First-principles data

Crystal; Space group; Case; measured; Functional; Remark; Result
Ti3Au; P4/mmm; -; Ti3Au (Pm-3m): volume = 17.83 Å³/atom (diffraction); r2SCAN; -; mean atomic volume 17.0 Å^3/atom
NiCuIn4; P4/mmm; at 1.5 gigapascals; -; PBEsol; without LO-TO splitting; highest Γ-point phonon frequency 203 cm⁻¹
Au2Bi2O2SSe; P4mm; -; -; r2SCAN; doubtful: it includes the strain energy of another functional's geometry; formation energy -0.56 eV per atom
TaNb2Rh3; P4/mmm; -; -; MACE-MPA-0 (machine-learned potential); -; "C44 82.64 GPa; isotropic Poisson ratio (VRH) 0.345; longitudinal sound velocity v_l (polycrystalline) 5.238 km s⁻¹; polycrystalline shear wave velocity 2.548 km s⁻¹; Debye temperature Θ_D from the average sound velocity 338.4 K"
Mg3ZnGe2O8; R-3m; -; -; HLE16; -; "ε_∞ (isotropic average) 3.054; polarization-averaged long-wavelength refractive index 1.748; double refraction (n_e − n_o) -0.025"
MgCd2Zn5S8; P3m1; -; -; r2SCAN; doubtful: two programs disagree under PBEsol; directionally averaged hole effective mass (harmonic mean) 0.695 m_e
Al4PNSb2; Amm2; -; -; HSE06; -; mean atomic volume 21.0 Å^3/atom
MgPt3; Fmmm; -; MgPt3 (P4/mmm): volume = 14.00 Å³/atom (diffraction); EAM (force field); -; mean atomic volume 15.6 Å^3/atom
CdZn3Se4; R3m; -; CdZn3Se4 (alloy, F-43m): band gap = 2.46 eV (film, 15 K, photoluminescence); LDA+U+SOC; -; calculated E_g (direct) 0.621 eV
tetragonal Cu2S; -; -; volume = 15.02 Å³/atom (diffraction); r2SCAN; -; mean atomic volume 14.6 Å^3/atom
Cd4SSeTe2; R3m; -; -; r2SCAN; -; formation energy -0.64 eV per atom
Ca3Cd2Al; P4/mmm; -; -; PET-MAD-S 1.6 (machine-learned potential); -; mean atomic volume 27.0 Å^3/atom
SrPt2In2; I4/mmm; -; -; HSE06; without LO-TO splitting; highest Γ-point phonon frequency 160 cm⁻¹
RhGeO4; Cmmm; under uniaxial strain of -1% in the [010] direction; -; r2SCAN; -; mean atomic volume 9.8 Å^3/atom
CdMnSe2; Pmm2; -; -; LDA; not the ground state; maximum local spin moment 4.544 μB
BaAuSi; Pmma; -; -; PBEsol; -; room-temperature resistivity 32.2 uOhm cm
MnFe2Ga3; Cmmm; -; -; r2SCAN; -; calculated energy band gap 0.00 eV
bulk Janus 3R-MoSSe; -; at 4 gigapascals; MoSSe (P3m1): optical gap = 1.78 eV (film, 1 layer, 0 K, photoluminescence of the neutral exciton); r²SCAN+D3(BJ); -; calculated energy band gap 0.70 eV
KHI2; I4/mcm; +3% biaxial (001) strain at constant perpendicular cell length; -; PBEsol; without LO-TO splitting; highest Γ-point phonon frequency 855 cm⁻¹
Mn3Ag3O4; R-3m; -; -; PBEsol; not the ground state; mean atomic volume 15.5 Å^3/atom
KBiSSe; R3m; -; -; r2SCAN; doubtful; directionally averaged hole effective mass (harmonic mean) 1.676 m_e
PdPtNi2GeSi; P4mm; under uniaxial strain of -2.4% in the [110] direction; -; MACE-MPA-0 (machine-learned potential); -; "strain-induced change in total energy 4.862 meV per atom; axial stress under uniaxial loading (tensile positive) -5.051 GPa"
SrMgZn2Ge2; P-3m1; -; -; HSE06; -; bulk elastic modulus 53 GPa
MgIn2Se4; I-42m; +1.6% biaxial strain in the (110) plane; -; r2SCAN; -; "strain-induced change in total energy 3.177 meV per atom; direction-averaged in-plane stress σ_ip (positive for tension) 1.083 GPa"